When Mo2TaWN2 (space group P4mm) is calculated with DFT-PBE, the volume is 12.4 Å³/atom. When ordered HgS<sub>0.5</sub>Te<sub>0.5</sub> (space group P-4m2) is calculated with DFT-PBE, the volume is 31.7 Å³/atom. When PbHgO<sub>2</sub> (space group R-3m) is calculated with DFT (r2SCAN), the volume is 20.8 Å³/atom. We ran DFT-PBEsol on ZrTaC<sub>2</sub> (space group P-6m2) and found that its volume is 11.7 Å³/atom. When gamma-TiCu (space group P4/nmm) ((110)-plane biaxial strain: -2.4%) is calculated with SevenNet-0 (machine-learned potential), the volume is 14.1 Å³/atom. As measured, unstrained TiCu (P4/nmm) has a volume of 14.22 Å³/atom (diffraction). We ran DFT (r2SCAN) on AgCuAl<sub>3</sub> (space group P3m1) and found that its volume is 16.1 Å³/atom. We ran WC on WNbCSi (space group P3m1) and found that its volume is 13.1 Å³/atom. When AlBPSb (space group P3m1) (uniaxial strain ∥ [0001]: +0.8%) is calculated with PBEsol+SOC, the volume is 19.5 Å³/atom. We ran DFT-PBEsol on tetragonal rutile tin dioxide ((001)-plane biaxial strain: +1.5%) and found that its volume is 12.4 Å³/atom. Measurements on unstrained SnO2 (P42/mnm) find a volume of 11.92 Å³/atom (diffraction). When NaCs2SbCl6 double perovskite (space group Fm-3m, cubic) is calculated with PET-OMat-S (machine-learned potential), the volume is 32.9 Å³/atom. We ran DFT (r2SCAN) on Nb2CAs MAX phase (space group P63/mmc) and found that its volume is 14.4 Å³/atom. When AlB2-type yttrium disilicide is calculated with LAK, the volume is 19.2 Å³/atom. Experimentally, it has a volume of 17.71 Å³/atom (diffraction). When ordered W<sub>0.5</sub>Mo<sub>0.5</sub> (space group P2<sub>1</sub>/m) is calculated with PET-OMAD-S (machine-learned potential), the volume is 15.5 Å³/atom. When ordered Mg<sub>0.5</sub>Zn<sub>0.5</sub>Se (space group R3m) is calculated with DFT-PBE, the volume is 25.1 Å³/atom. When ordered Ta<sub>0.5</sub>Nb<sub>0.5</sub>Mo (space group Fm-3m) is calculated with PET-MAD-S 1.6 (machine-learned potential), the volume is 16.8 Å³/atom. We ran rev-vdW-DF2 on rock-salt strontium telluride (space group Fm-3m) and found that its volume is 37.4 Å³/atom. When K<sub>2</sub>HF (space group P4/mmm) is calculated with PET-OMAD-S (machine-learned potential), the volume is 19.9 Å³/atom. When diamond-cubic germanium (space group Fd-3m) is calculated with DFT-PBEsol, the volume is 22.8 Å³/atom. In the lab, it shows a volume of 22.63 Å³/atom (298 K, diffraction). We ran PBEsol+D3(BJ) on ordered CdSe<sub>0.5</sub>Te<sub>0.5</sub> (space group P-4m2) and found that its volume is 29.7 Å³/atom. When TiTaMo<sub>2</sub> (space group P4mm) is calculated with AM05, the volume is 15.9 Å³/atom. When ZnCd3S4 (space group P-43m) is calculated with DFT-PBEsol, the volume is 23.3 Å³/atom. We ran PET-OMAD-S+D3(BJ) (machine-learned potential) on sphalerite (zinc sulfide) and found that its volume is 18.7 Å³/atom. As measured, it has a volume of 19.84 Å³/atom (diffraction). We ran RPBE on WPtSi (space group F-43m) and found that its volume is 17.6 Å³/atom. We ran DFT (LDA) on zinc-blende cadmium telluride (space group F-43m) and found that its volume is 33.1 Å³/atom. In experiments on it, the volume is 34.01 Å³/atom (diffraction). We ran PBE+D3(BJ) on AgIn<sub>3</sub> (space group P-3m1) and found that its volume is 23.4 Å³/atom. When Ti4CN3 (space group Pm-3m) is calculated with DFT-PBE, the volume is 9.7 Å³/atom. When fluorite-type copper dialuminide is calculated with DFT (r2SCAN), the volume is 15.7 Å³/atom. Measurements on CuAl2 (I4/mcm) find a volume of 14.96 Å³/atom (diffraction). We ran DFT (r2SCAN) on ordered K<sub>0.25</sub>Li<sub>0.75</sub>F (space group Pm-3m) and found that its volume is 12.3 Å³/atom. When fcc platinum (uniaxial strain ∥ [110]: -0.8%) is calculated with DFT-PBEsol, the volume is 15.0 Å³/atom. Experiment gives unstrained Pt (Fm-3m) a volume of 15.09 Å³/atom (diffraction). When zinc-blende AlAs (space group F-43m) is calculated with DFT (r2SCAN), the volume is 22.9 Å³/atom. When it is measured, the volume is 22.67 Å³/atom (diffraction). When Pt3Ga (space group I4/mcm) is calculated with PET-OMat-S (machine-learned potential), the volume is 15.4 Å³/atom. Measurements on Pt3Ga (P4/mbm) find a volume of 14.76 Å³/atom (diffraction). We ran rSCAN on half-Heusler YNiSb and found that its volume is 21.0 Å³/atom. Experimentally, it has a volume of 20.96 Å³/atom (diffraction).